First-principles data

Task: estimate the hybrid DFT (HSE06) result for RhPdO2 (R-3m) (-2% uniaxial strain along [11-20]).
Answer: minimum optical phonon frequency ω$_{min}$ at the Γ point (imaginary modes negative) 153.3 1/cm

Task: estimate the vdW-DF-cx result for ZrCo2Sn (I4/mmm).
Answer: mean density of states in a window of roughly ±0.4 eV centred on E$_F$ 0.488 states/eV per atom, spin polarization around the Fermi energy 2.52 % and maximum site-projected spin moment 1.074 μB

Task: estimate the rigid-ion Morse (force field) result for MgSiO$_3$ (R32) (remark: without LO-TO splitting).
Answer: top zone-centre optical mode 914 1/cm
In experiments on MgSiO3 (R-3), the highest zone-centre phonon is 802 cm⁻¹ (powder, 293 K, Raman spectroscopy).

Task: estimate the LAK result for Mg3TaIr4 (P4/mmm).
Answer: volume 15.3 Å³/atom

Task: estimate the rVV10 result for ordered GeS$_{0.5}$Te$_{1.5}$ (Cm) (under biaxial strain of +1.6% in the (001) plane, other dimensions fixed) (remark: doubtful: a control may not isolate what it is meant to, or may not be quite as described; without LO-TO splitting).
Answer: top zone-centre optical mode 338 1/cm

Task: estimate the DFT (r2SCAN) result for ordered Ba$_{0.5}$Sr$_{0.5}$ (Pmmn).
Answer: volume 61.3 Å³/atom

Q: What does rigid-ion Morse (force field) give for ordered Sr$_{0.5}$Ca$_{0.5}$O (R$\bar{3}$m)?
A: The elastic tensor component C$_{44}$ is 70.95 GPa, the Hill-averaged Poisson ratio is 0.269, the longitudinal sound speed in the polycrystalline material is 6.142 km s⁻¹, the transverse wave speed c$_T$ in a polycrystalline solid is 3.453 km s⁻¹ and the Debye temperature from elastic constants is 461.8 K.

Q: What does LAK give for fluorite CeO$_2$?
A: The volume is 13.8 Å³/atom.
As measured, CeO2 (Fm-3m) has a volume of 13.18 Å³/atom (298 K, diffraction).

Task: estimate the optPBE-vdW result for InAl$_5$P$_6$ (C222) (remark: doubtful).
Answer: electron effective mass 0.36 m_0

Q: What does DFT-PBEsol give for IrO$_2$ (P4$_2$/mnm) (under uniaxial strain of +3% in the [001] direction)?
A: The electrical resistivity at 300 K is 8.1 μΩ·cm.
When unstrained IrO2 (rutile, P42/mnm) is measured, the resistivity is 49 μΩ cm (300 K).

Task: estimate the HSE06+BSE result for monoclinic ZrO$_2$.
Answer: E$_B$ of the lowest-lying direct exciton 0.455 eV, energy of the first bright exciton 4.766 eV and 589 nm refractive index with excitonic contributions included 2.284
Experimentally, it has a refractive index of 2.19 (baddeleyite, at 589 nm).

Task: estimate the hybrid DFT (HSE06) result for FePt$_4$Ni$_4$ (I4/mmm).
Answer: calculated VBM–CBM gap 0.00 eV

Task: estimate the MS0 result for ordered In$_{0.75}$Ga$_{0.25}$Te$_{0.5}$Se$_{0.5}$ (Cm).
Answer: electron effective mass 0.14 m_0

Task: estimate the r2SCAN-L result for Hf$_3$GeO$_8$ (P$\bar{4}$3m).
Answer: calculated smallest direct gap 4.590 eV

Task: estimate the DFT (r2SCAN) result for Cs2RbTlF4 (P2/m).
Answer: minimum optical phonon frequency ω$_{min}$ at the Γ point (imaginary modes negative) -32.95 1/cm

Task: estimate the r2SCAN+D3(BJ) result for K2ZnGeO4 (I-4).
Answer: electron effective mass 0.40 m_0